DFT results

Q: What does DFT-r2SCAN give for the (11-20) surface of CaFCl in P63/mmc (7.8 Å film)?
A: The ionization energy is 7.42 eV.

Task: estimate the DFT-PBE result for Al4In4Sb5As3 in P3m1.
Answer: unit cell dimension a 4.411 angstrom and unit-cell edge length c 29.14 angstrom

Task: estimate the PET-OMAD-S (machine-learned potential) result for trigonal TiVRuC in P-3m1, trigonal.
Answer: ΔHf -0.52 eV atom⁻¹

Q: What does DFT-PBE give for the (010) surface of SrCaSn in Pnma (10.3 Å film)?
A: The conduction band minimum below the vacuum level is 2.72 eV.

Q: What does DFT-PBE give for B2 AlRu?
A: The B0 is 204 GPa.
Measurements on AlRu (Pm-3m) find a bulk modulus of 208 GPa (polycrystal, experimental column of Table 8).

Q: What does DFT-PBE give for tetragonal ordered Sn₀.₆Ge₀.₄ in P4/mbm, tetragonal?
A: The V/N is 24.5 Å^3/atom.

Task: estimate the PW91 result for trigonal ZrMoS₃Te in P3m1, trigonal (remark: doubtful).
Answer: electronic density of states near the Fermi level (within about 0.4 eV) 0.466 states/eV per atom

Task: estimate the HSE06@PBE result for a 2D sheet of rhombohedral ZnCl₂ (zinc chloride) in R-3m, rhombohedral (1 layer).
Answer: calculated minimum direct energy gap 6.060 eV

Task: estimate the DFT-PBEsol result for the (1 1 0) surface plane of cubic TiSi (titanium monosilicide) in Fm-3m, cubic (7.2 Å film).
Answer: E_vac − EF 4.51 eV

Q: What does DFT-PBEsol give for Li3InGa in R3m?
A: The unit cell dimension a is 4.525 angstrom, the unit-cell edge length c is 14.14 angstrom, the density is 4.080 g/cm^3, the mean NN distance is 2.741 angstrom and the closest atom–atom distance is 2.720 angstrom.

Q: What does DFT-PBEsol give for monoclinic B₂NP in Cm, monoclinic?
A: The unit cell dimension a is 15.03 angstrom, the lattice parameter b is 2.867 angstrom, the unit-cell edge length c is 4.776 angstrom, the density is 3.225 g/cm^3, the mean NN distance is 1.672 angstrom and the ∠(a, c) of the conventional cell is 90.11 °.

Task: estimate the DFT-r2SCAN result for beta-potassium carbonate in C2/c, monoclinic.
Answer: unit cell dimension a 5.593 angstrom, lattice parameter b 10.03 angstrom and unit-cell edge length c 6.750 angstrom

Task: estimate the SevenNet-0 (machine-learned potential) result for orthorhombic Sn₃HgSeTe₃ in Amm2, orthorhombic.
Answer: shear modulus (VRH average) 12.93 GPa, Hill-averaged Young's modulus 32.48 GPa and maximum zone-centre vibrational frequency of the computational cell 128.7 cm^-1

Q: What does r2SCAN+D3(BJ) give for a substitutional O impurity at the S site (O_S) in sulphotsumoite (Bi₃Te₂S) (1 in 6)?
A: The calculated energy gap between occupied and unoccupied states is 0.074 eV.

Q: What does SevenNet-0+D3(BJ) (machine-learned potential) give for a substitutional Cs impurity at the Rb site (Cs_Rb) in tetragonal RbZn₄As₃ in P4/mmm, tetragonal (1 in 4)?
A: The energy of substitution is -0.01 eV.

Task: estimate the DFT (LDA) result for orthorhombic Mn₃S₂Se in Immm, orthorhombic.
Answer: net magnetic moment μ 1.85 μ_B/atom

Task: estimate the WC result for a neutral O vacancy (next to 1 Mo) in WMoO6 in P4mm (32-atom cell, from the pure elements) (remark: doubtful: it includes the strain energy of another functional's geometry).
Answer: defect formation enthalpy ΔHf 2.82 eV

Q: What does SevenNet-0 (machine-learned potential) give for monoclinic MgCdZn₆O₈ in Pm, monoclinic?
A: The ΔHf is -1.55 eV atom⁻¹.

Task: estimate the PET-OMAD-S (machine-learned potential) result for a neutral Ti vacancy (next to 2 C and 4 N) in Ti5CN4 in C2/m (30-atom cell, from the pure elements).
Answer: defect formation enthalpy ΔHf 4.88 eV

Q: What does DFT (LDA) give for a (010)-cut slab of TiGeSi (about 8 Å thick (on the ordered crystal's own axes), with Ta for the outermost Ge)?
A: The mean NN distance is 2.511 angstrom, the thickness excluding van der Waals radii is 7.099 angstrom and the first-neighbor distance from a substitutional site to the film's host atoms is 2.548 angstrom.

Q: What does DFT-PBEsol give for monoclinic In₂Ga₃As₄Sb in Cm, monoclinic?
A: The closest atom–atom distance is 2.453 angstrom.

Q: What does PBEsol+D3 give for a neutral Cu interstitial in MgCdZn4O6 in R3 (24-atom cell, from the pure elements) (remark: doubtful: it includes the strain energy of another functional's geometry)?
A: The defect formation enthalpy ΔHf is 3.64 eV.

Q: What does vdW-DF-C09 give for monoclinic Hf₂ZrC₃ in C2/m, monoclinic?
A: The electronic density of states near the Fermi level (within about 0.4 eV) is 0.154 states/eV per atom.

Task: estimate the DFT-r2SCAN result for the (100) surface of CoNi2Si6 in Immm (3.8 Å film).
Answer: E_surf 1.59 J m⁻²